We ran r2SCAN on TiNbMo4 [P4/mmm] and found that its bulk resistivity at room temperature is 6.9 μΩ cm.
When Ge₂I₃Cl [No. 156] is calculated with r²SCAN+D4, the volume per atom is 33.6 Å³ per atom.
When LiScIrSn [No. 216] is calculated with PBEsol with the coupling to phonons, the γ is 8.95 mJ/(mol K²).
When HoAuCd [P-62m] is calculated with r2SCAN, the formation energy is -0.74 eV atom⁻¹.
We ran r²SCAN+rVV10 on carobbiite (KF) and found that its volumetric mass density is 2.62 g/cm3, its signed distance to the hull of all other phases (positive above) is -562 meV atom⁻¹ and its E_coh is 3.87 eV atom⁻¹. Experiment gives it a density of 2.5 g/cm³ (given as relative density) and a cohesive energy of 735 kJ/mol (atomization energy of the solid, per formula unit).
When NaGaCr₂O₈ [No. 12] is calculated with r2SCAN, the magnetic moment per atom is 0.00 μB/atom.
We ran r²SCAN+rVV10 on Ag₂FeGaS₄ [No. 82] and found that its volume per atom is 21.0 Å³ per atom.
When ZnAl₂SnAs₄ [No. 82] (temperature: 300) is calculated with PET-MAD, anharmonic (SCPH), on a structure that the potential relaxed and DFT didn't, the MLIP-based SCPH lowest static phonon frequency of the superlattice at 300 K is 43 cm⁻¹, the static ω of the softest cell-doubling phonon (T = 300 K, SCPH, ML potential) is 57 cm⁻¹, the static frequency of the lowest-lying zone-centre optic mode, provided it is polar, at 300 K by SCPH with a machine-learning interatomic potential is 79 cm⁻¹, the anharmonicity metric σA (MLFF-based SCPH, T = 300 K) is 0.18, the vibrational free energy at 300 K from SCPH with a machine-learned potential is -12.7 meV atom⁻¹ and the lowest temperature of dynamical stability from SCPH with an MLIP is 0.0 K.
When NaBiTe₂ [No. 166] is calculated with r²SCAN+rVV10, the volume per atom is 32.3 Å³ per atom.
When α-YSF is calculated with r2SCAN, the volume per atom is 16.2 Å³ per atom. In the lab, YSF (P63/mmc) shows a volume of 19.75 Å³/atom (diffraction).
We ran isotropic Eliashberg theory in PBEsol on RaAgO₂ [No. 123] and found that its isotropic Eliashberg Tc is 0.0 K.
When PON [No. 19] is calculated with HSE06 (remark: without LO-TO splitting), the top zone-centre optical mode is 1451 cm⁻¹.